DFT results

silver(I) iodide [Fm-3m] | r²SCAN+D4 | volume per atom 28.1 Å^3/atom [experiment: AgI (P6mm): volume = 34.45 Å³/atom (diffraction)]
hexagonal chromium monotelluride | WC (remark: not the ground state) | density of electronic states g(E) within roughly 0.2 eV on either side of the Fermi level 1.259 states/eV per atom | mean Fermi velocity ⟨vF⟩ 2.871 10⁵ m/s | largest local spin magnetic moment μ_spin 3.110 Bohr magnetons [experiment: ordered moment = 2.45 μB (NiAs type, for Cr)]